Simulation summary

tetragonal cesium silver bismuth chloride (100) [#87] (film thickness 7.5 Å) was studied in DFT (PBEsol), where its E_vac − E_VBM equals 6.2 eV. Experiment gives Cs2AgBiCl6 (Fm-3m) an ionisation energy of 6 eV (film, UPS). Within DFT (PBEsol), the (100) surface of YScInN3 [P4/nmm] (9.9 Å film) is found to have an E_vac − E_VBM of 3.8 eV. Within BLYP, orthorhombic ScPdP (010) [#62] (film thickness 7.6 Å) is found to have an E_vac − E_VBM of 3.9 eV. A sheet of V2CdBr6 was studied in vdW-DF-cx, where its E_vac − E_VBM equals 4.6 eV. Within r²SCAN+D3(BJ), a freestanding sheet of monoclinic W2Mo3S10 [#8] (2 layers thick) (remark: doubtful) is found to have an E_vac − E_VBM of 5.6 eV. Within EV93, trigonal Hg2Zn2SeTe3 (11-20) [#156] (film thickness 10.9 Å) is found to have an E_vac − E_VBM of 4.8 eV. Within DFT (PBEsol), monoclinic Fr2Na3I5 (010) [#12] (film thickness 9.9 Å) is found to have an E_vac − E_VBM of 5.1 eV. rhombohedral KMg2Cd2As3 (11-20) [#166] (film thickness 4.4 Å) was studied in DFT (PBEsol), where its E_vac − E_VBM equals 4.3 eV. Within PBEsol+D3(BJ), a freestanding sheet of berndtite (tin disulfide) [#164] (1 ML) is found to have an E_vac − E_VBM of 6.8 eV. In the lab, SnS2 (P-3m1) shows an ionisation energy of 6.44 eV (single crystal, 300 K, slight surface contamination, possible band bending, XPS). A sheet of FeMoO4Cl [P4/nmm] (2 layers) was studied in optB88-vdW (remark: not the ground state), where its E_vac − E_VBM equals 7.7 eV. Within r2SCAN meta-GGA, tetragonal Na3BrI2 (110) [#139] (film thickness 9.4 Å) is found to have an E_vac − E_VBM of 6.4 eV. Within TASK, a slab model of the (010) surface of Li2TlCl3 (around 8 Å in thickness, indices relative to the ordered structure's axes, outermost Tl exchanged for Rb) is found to have an E_vac − E_VBM of 6.3 eV.